Computed values

formula	space group	case	functional	remark	result	experimental value
Ti3Pt	Pm-3n	+3% shear strain between [001] and [110]	DFT-r2SCAN	-	lowest Γ-point phonon frequency excluding acoustic modes (imaginary reported as negative) 114.0 cm-1	-
As₄S₃O	#1	+3% isotropic strain within the (001) plane	rVV10	-	lowest Γ-point phonon frequency excluding acoustic modes (imaginary reported as negative) 52.54 cm-1	-
MnTe	#216	-	DFT-PBEsol	without LO-TO splitting	ω_max(Γ) 187 cm-1	MnTe (F-43m): highest zone-centre phonon = 190 cm⁻¹ (film, 17 K, Raman scattering)
ordered Mg₀.₂₅Cd₀.₇₅O	#139	-	DFT-HSE06	-	calculated VBM–CBM gap 1.26 eV	-